[SevenNet-l3i5 (machine-learned potential)] O6 Sn1 Sr2 Ti1 (Fm3̄m): volume = 13.1 Å³/atom
[PET-OMat-S (machine-learned potential)] Bi1 Ga2 N12 Sc8 Y1 (C2/m) (remark: without LO-TO splitting): top optical phonon = 641 cm-1
[HSE06@PBE] Au1 N3 Si2 (Cmc2₁), under biaxial strain of +2.4% in the (100) plane: calculated band gap = 2.76 eV
[SevenNet-l3i5 (machine-learned potential)] Nb1 O6 Sr2 Zr1 (P4/mmm), P = 4.5 GPa: volume = 13.8 Å³/atom
[PET-OMat-S (machine-learned potential)] Zr2WSiO8 (R3m) (remark: without LO-TO splitting): top optical phonon = 1082 cm-1
[WC] Fe2 Re1 Si1 (Fm3̄m): calculated band gap = 0.00 eV
[r2SCAN meta-GGA] Co9S8 (Fm-3m), -1% uniaxial strain along [001]: volume = 13.4 Å³/atom; vs measured: unstrained Co9S8 (Fm-3m): volume = 14.39 Å³/atom (diffraction)
[PET-MAD-S 1.6 (machine-learned potential)] PdIrGe (P63/mmc): volume = 14.5 Å³/atom